First-principles data

Crystal, Symmetry, System, Theory, Remark, Result, experimental value
MgSnGe2N4, Cm, at 5 GPa, DFT (r2SCAN), -, calculated smallest direct gap 1.741 eV, -
HfO8SiSn2, "Pm, #6", -, DFT (r2SCAN), -, calculated electronic band gap 2.70 eV, -
NiO4Pt, -, "atomically thin sheet, strained +2% along both in-plane axes", DFT (r2SCAN), -, electron affinity 6.94 eV, -
In2Ga2AlSb5, R3m, +1.5% biaxial strain in the (0001) plane, DFT (PBE), -, lowest optical phonon frequency at Γ (imaginary shown as negative) 27.35 1/cm, -
SiSSe, P3m1, +1.5% shear strain between [1-100] and [0001], PBE+D3(BJ), -, E(ε) − E(0) 0.156 meV per atom; shear component of the stress tensor 0.170 GPa, -
CSnTiV, "Pmm2, #25", at 10 GPa, MACE-MPA-0 (machine-learned potential), -, cell volume per atom 15.6 Å^3/atom, -
anatase TiO2, I41/amd, -, Buckingham (force field), -, cell volume per atom 11.3 Å^3/atom, volume 11.36 Å³/atom (diffraction)
MoS3SeW, "Cm, #8", -, PBE+D3(BJ), -, calculated smallest direct gap 1.425 eV, -
AlGaIn2O6, "R3, #146", -, DFT (PBEsol), -, conduction-band effective mass 0.23 m_0, -
GeSi11, Cm, +2.4% biaxial strain in the (001) plane, DFT (PBE), -, a 13.20 Å; cell length b 3.983 Å; unit cell dimension c 10.87 Å; density ρ 2.459 g cm⁻³; mean nearest-neighbour distance 2.390 Å; shortest Ge–neighbor distance in the first coordination shell 2.436 Å, -
Hf2Ag, Fmmm, -, DFT (PBEsol), -, cell volume per atom 19.8 Å^3/atom, -
Mn2SSe, R-3m, -, DFT (PBE), -, largest single-site spin moment (m_max) 4.116 μB, -
K3RbSeTe4, "Imm2, #44", -, MACE-MPA-0 (machine-learned potential), -, cell volume per atom 45.4 Å^3/atom, -
BiKS2, "R-3m, #166", -, HSE06@PBE, -, calculated electronic band gap 2.14 eV, "optical gap 1.55 eV (at room temperature, by diffuse reflectance, on a powder)"
Ga2PSb, P-4m2, -, MACE-MPA-0+D3(BJ) (machine-learned potential), without LO-TO splitting, top zone-centre optical mode 335 1/cm, -
CdTe3Zn2, "P63mc, #186", -, DFT (r2SCAN), -, bulk modulus B 45 GPa, -
Mn3TeO6, R-3, -, PBE0, not the ground state, net magnetic moment μ 1.50 μB per atom, -
HfO6PbRuSn, "F-43m, #216", -, SevenNet-0 (machine-learned potential), -, cell volume per atom 13.3 Å^3/atom, -
AuCuPdSn, "Pmm2, #25", -3.6% equibiaxial strain in (100), DFT (PBEsol), -, calculated electronic band gap 0.00 eV, -
Al3Ga2InN6, "P3m1, #156", -2.4% equibiaxial strain in (10-10), PET-OMat-S+D3(BJ) (machine-learned potential), -, "E(ε) − E(0) 15.50 meV per atom; average in-plane normal stress (+ tensile, − compressive) -9.105 GPa", -
Co4LaP4Y, "C2/m, #12", -2% equibiaxial strain in (001), DFT (PBE), -, maximum distance from Co to its first-shell neighbors 2.329 Å; out-of-plane strain ε⊥ for the (001) orientation 1.028 %, -
LaO4ScSr, "I4mm, #107", -, SevenNet-0+D3(BJ) (machine-learned potential), -, formation energy from the elements -3.40 eV atom⁻¹, -
NaO4Zn, "P2/m, #10", under uniaxial strain of +0.75% in the [010] direction, DFT (PBEsol), -, a 3.942 Å; cell length b 3.191 Å; unit cell dimension c 5.121 Å; density ρ 3.931 g cm⁻³; mean nearest-neighbour distance 1.669 Å; shortest Zn–neighbor distance in the first coordination shell 2.094 Å, -
CoCuSi2, "Pmc21, #26", +2.25% equibiaxial strain in (001), DFT (PBEsol), -, maximum distance from Co to its first-shell neighbors 2.354 Å; out-of-plane strain ε⊥ for the (001) orientation -2.219 %, -